| Compound | Symmetry | System | Method | Remark | Result | observed |
|---|---|---|---|---|---|---|
| hexagonal AuMg<sub>5</sub> | P-62m, No. 189 | - | DFT (PBEsol) | - | average DOS within approximately ±0.2 eV of the Fermi level 0.276 states/eV per atom; shear modulus (VRH average) 31.72 GPa; Hill-averaged Young's modulus 79.40 GPa; second-order elastic constant C<sub>11</sub> 89.43 GPa; second-order elastic constant C<sub>12</sub> 33.68 GPa; second-order elastic constant C<sub>13</sub> 31.55 GPa | - |
| monoclinic MgBeSe<sub>2</sub> | Cm, No. 8 | - | DFT (PBEsol) | - | minimum optical phonon frequency ω<sub>min</sub> at the Γ point (imaginary modes negative) 55.26 1/cm | - |
| tetragonal AgCu<sub>5</sub> | P4/mmm, No. 123 | +1.5% [110] uniaxial strain | hybrid DFT (HSE06) | - | average DOS within approximately ±0.2 eV of the Fermi level 0.236 states/eV per atom; strain energy per atom 0.187 meV atom⁻¹; uniaxial stress σ (positive in tension) 0.721 GPa | - |
| tetragonal Ta<sub>8</sub>Ag | I4/mmm, No. 139 | - | PET-OMat-S (machine-learned potential) | - | shear modulus (VRH average) 51.78 GPa; Hill-averaged Young's modulus 141.3 GPa; second-order elastic constant C<sub>11</sub> 224.1 GPa; second-order elastic constant C<sub>12</sub> 146.2 GPa; second-order elastic constant C<sub>13</sub> 149.5 GPa; second-order elastic constant C<sub>33</sub> 230.1 GPa | - |
| tetragonal LiAgGa<sub>2</sub>Te<sub>4</sub> | I-4, No. 82 | +3.6% [110] uniaxial strain | hybrid DFT (HSE06) | - | computed bandgap energy 1.85 eV | - |
| Zn3Al | Cmmm | - | vdW-DF-cx | - | ΔE<sub>f</sub> 0.02 eV atom⁻¹ | - |
| PbGeTe4 | I422 | +1% biaxial strain in the (001) plane | DFT (r2SCAN) | - | minimum optical phonon frequency ω<sub>min</sub> at the Γ point (imaginary modes negative) -115.5 1/cm | - |
| CrB-type TaB | - | - | TM | - | cell volume per atom 11.2 Å3/atom | volume 11.21 Å³/atom (diffraction) |
| tetragonal Cs<sub>4</sub>KCuO<sub>2</sub>Te | P4/mmm, No. 123 | - | DFT (r2SCAN) | doubtful | mean electronic dielectric constant ε<sub>∞</sub> 3.429; static refractive index n(0) averaged over directions 1.852 | - |
| hexagonal SrPt<sub>2</sub>Al<sub>9</sub> | P6/mmm, No. 191 | - | PET-OMat-S (machine-learned potential) | without LO-TO splitting | highest optical phonon frequency at Γ 489 1/cm | - |
| trigonal Sn<sub>2</sub>GeSi<sub>9</sub> | P3m1, No. 156 | +2.4% axial strain along [0001] at fixed cross-section | r²SCAN-L | - | average DOS within approximately ±0.4 eV of the Fermi level 0.127 states/eV per atom; strain energy per atom 7.324 meV atom⁻¹; uniaxial stress σ (positive in tension) 4.200 GPa | - |
| cubic Sr<sub>2</sub>YAuO<sub>6</sub> | Fm-3m, No. 225 | using the Ba<sub>2</sub>YAuO<sub>6</sub> cell parameters | DFT-LDA | - | computed bandgap energy 1.87 eV | - |
| LiGaGeSeS3 | P1 | - | DFT (PBEsol) | - | static dielectric constant 8.6 | - |
| tetragonal YNi<sub>2</sub>Si<sub>2</sub> | I4/mmm, No. 139 | - | r²SCAN+SOC | - | computed bandgap energy 0.00 eV | - |
| orthorhombic Nb<sub>2</sub>O<sub>5</sub> | Fdd2, No. 43 | - | hybrid DFT (HSE06) | - | computed E<sub>g</sub>^dir 5.593 eV | Nb2O5 (orthorhombic, Pbam): band gap 3.5 eV |
| trigonal WMo<sub>5</sub>N<sub>3</sub> | P3m1, No. 156 | - | hybrid DFT (HSE06) | - | average DOS within approximately ±0.2 eV of the Fermi level 0.385 states/eV per atom | - |
| rhombohedral Au<sub>2</sub>SnSb | R-3m, No. 166 | - | rMS-RPBEl | - | cell volume per atom 22.8 Å3/atom | - |
| cubic RhAsTe | P2<sub>1</sub>3, No. 198 | - | MS-B86bl | - | ΔE<sub>f</sub> -0.57 eV atom⁻¹ | - |
| YHSe2 | P21/m | - | rVV10 | - | ΔE<sub>f</sub> -1.15 eV atom⁻¹ | - |
| rhombohedral MgHg<sub>4</sub>SeTe<sub>4</sub> | R3m, No. 160 | - | GAM | - | ΔE<sub>f</sub> -0.14 eV atom⁻¹ | - |
| Cs2KRbAu2P2 | Pm | at 8 GPa | evGW@r²SCAN | - | computed bandgap energy 1.25 eV | - |
| tetragonal Al<sub>3</sub>N<sub>2</sub>As | I-4m2, No. 119 | using the Al<sub>3</sub>N<sub>2</sub>P cell parameters | LAK | - | average DOS within approximately ±0.2 eV of the Fermi level 0.040 states/eV per atom | - |
| monoclinic InGaY<sub>4</sub>Sb<sub>6</sub> | Cm, No. 8 | - | DFT (r2SCAN) | - | cell volume per atom 35.1 Å3/atom | - |
| triclinic InBi<sub>2</sub>AsTa<sub>4</sub>O<sub>16</sub> | P1, No. 1 | - | DFT (r2SCAN) | - | static dielectric constant 38.4 | - |